According to HSE06@PBE, HfY₂SiO₇(010) surface (No. 8) (t_film = 4.6 Å) has a calculated Eg (direct) of 4.946 eV.

At the LDA level, MoTi₁₁Zr₃N₁₅ (No. 8) shows a density of states N(E) averaged over approximately EF ± 0.4 eV of 0.408 states/eV per atom.

According to GGA-PBEsol, NiAs-type CuSn(101̄0) surface (t_film = 7.1 Å) has a nearest-neighbor distance averaged over all atoms of 2.540 Å, a slab thickness between the outermost nuclei of 5.408 Å and a shortest interatomic distance of 2.475 Å.

At the GGA-PBE level, face-centered cubic Li shows a cell parameter a of 4.326 Å, a ρ of 0.570 g cm⁻³, a nearest-neighbor distance averaged over all atoms of 3.059 Å and an average nearest-neighbor distance around Li (CN = 12) of 3.059 Å. In the lab, it shows a = 4.41 Å (polycrystal, 77 K, X-ray diffraction) and a density of 0.5445 g/cm³ (ccp, 78 K).

According to LDA, a sheet of TiZrSe₃Te (No. 6) (1 monolayer) (remark: doubtful) has an E_vac − EF of 5.2 eV.

According to r2SCAN+rVV10, WNbS₂Se₂ (No. 6) has a density of states N(E) averaged over approximately EF ± 0.4 eV of 0.432 states/eV per atom.

According to LDA, rock-salt HfC(110) surface (t_film = 19.4 Å) has a surface formation energy of 4.1 J/m^2. In experiments on HfC (phase not stated), the mean surface energy is 1.825 J/m² (1773 K, multiphase equilibrium).

According to r2SCAN+rVV10, the (110) surface of rock-salt RbH (Fm-3m) (12.6 Å film) (remark: doubtful: it includes the strain energy of another functional's geometry) has a surface formation energy of 0.3 J/m^2.